Computed values

According to hybrid DFT (HSE06), tin monosulfide (SnS) [P63mc] (remark: doubtful: it includes the strain energy of another functional's geometry) has a ΔE_f of -0.21 eV per atom. Experimentally, SnS (Pnma) has a formation enthalpy of -100 kJ/mol, or -0.518 eV/atom (298 K).
At the DFT-PBEsol level, YNiIn [P63/mmc] shows a ΔE_f of -0.44 eV per atom.
At the r²SCAN+rVV10 level, Mn16SiGe [C2/m] (remark: doubtful: it includes the strain energy of another functional's geometry) shows a ΔE_f of 0.35 eV per atom.
According to DFT (LDA), In6S2OSe6 [Imm2] (remark: doubtful: it includes the strain energy of another functional's geometry) has a ΔE_f of -0.60 eV per atom.
According to hybrid DFT (HSE06), NaTl2TaSe4 [I-42m] (remark: doubtful: it includes the strain energy of another functional's geometry) has a ΔE_f of -0.81 eV per atom.
According to SevenNet-0 (machine-learned potential), MgTaPt6 [P4/mmm] has a ΔE_f of -0.68 eV per atom.
According to mBEEF, Ta2IrAl3 [P63/mmc] has a ΔE_f of -0.62 eV per atom.
According to DFT (r2SCAN), FeCo2Ga3 [P4/mmm] (remark: doubtful: it relaxed to a cell whose proportions differ from the given one's by over 8%) has a ΔE_f of -0.12 eV per atom.
According to MS2, Cd2Si2SbPAs2 [C2] (remark: doubtful: it includes the strain energy of another functional's geometry) has a ΔE_f of -0.05 eV per atom.
According to SevenNet-0 (machine-learned potential), Ca2ZrTiO6 [P4/mmm] has a ΔE_f of -3.08 eV per atom.
According to PET-OMat-S (machine-learned potential), RuCo4NiGa2 [R-3m] has a ΔE_f of -0.04 eV per atom.
At the DFT (r2SCAN) level, iron disilicide (FeSi2) [P4/mmm] shows a ΔE_f of -0.22 eV per atom. When it is measured, the formation enthalpy is -77.8 kJ/mol (tetragonal).
According to DFT (LDA), ZrSnPtSe6 [P3m1] has a ΔE_f of -0.70 eV per atom.
According to rVV10, SnMo3SSe7 [P3m1] has a ΔE_f of -0.43 eV per atom.
According to vdW-DF2, Mg2Cu [P-3m1] has a ΔE_f of 0.02 eV per atom. In experiments on Mg2Cu (Fddd), the formation enthalpy is -28.65 kJ/mol (calorimetry).
According to DFT-PBEsol, PbSiP2 [I-42d] has a ΔE_f of -0.03 eV per atom.
According to DFT (r2SCAN), Ga8P3Sb5 [P3m1] has a ΔE_f of -0.25 eV per atom.
According to RPA@r²SCAN, copper aluminum ditelluride (CuAlTe2) [Pm] (remark: doubtful: it includes the strain energy of another functional's geometry) has a ΔE_f of -0.43 eV per atom.
At the DFT (r2SCAN) level, RuNi4Si5 [Cmmm] (remark: doubtful: it includes the strain energy of another functional's geometry) shows a ΔE_f of -0.28 eV per atom.
According to DFT (r2SCAN), CdMg3S3Se [Pmm2] has a ΔE_f of -1.39 eV per atom.
At the PET-MAD-S 1.6 (machine-learned potential) level, Sc2AuAl3 [P3m1] shows a ΔE_f of -0.64 eV per atom.
At the optB88-vdW level, SrMgPd4Sn2 [R-3m] (remark: doubtful: it includes the strain energy of another functional's geometry) shows a ΔE_f of -0.69 eV per atom.
At the hybrid DFT (HSE06) level, Co2Te [Cmcm] (remark: doubtful: it includes the strain energy of another functional's geometry) shows a ΔE_f of -0.07 eV per atom.
At the SevenNet-l3i5 (machine-learned potential) level, LiIn7 [Fm-3m] shows a ΔE_f of -0.07 eV per atom.
At the PBEsol+D3(BJ) level, CsKSeF6 [P312] shows a ΔE_f of -2.30 eV per atom.
According to DFT (r2SCAN), WPtS3Se [P3m1] (remark: doubtful: it includes the strain energy of another functional's geometry) has a ΔE_f of -0.44 eV per atom.
At the SevenNet-0 (machine-learned potential) level, CoRu8 [I4/mmm] shows a ΔE_f of 0.06 eV per atom.
At the DFT-PBEsol level, InBiS2 [C2/m] shows a ΔE_f of -0.43 eV per atom.
At the r²SCAN+SOC level, TaVMoGa4 [I-4m2] shows a ΔE_f of -0.16 eV per atom.
According to DFT (r2SCAN), Nb2CoAl3 [R-3m] has a ΔE_f of -0.46 eV per atom.
At the hybrid DFT (HSE06) level, Pt2CuAgGa4 [Pm] shows a ΔE_f of -0.41 eV per atom.
According to DFT-PBEsol, Sc2HfO [P63/mmc] has a ΔE_f of -1.55 eV per atom.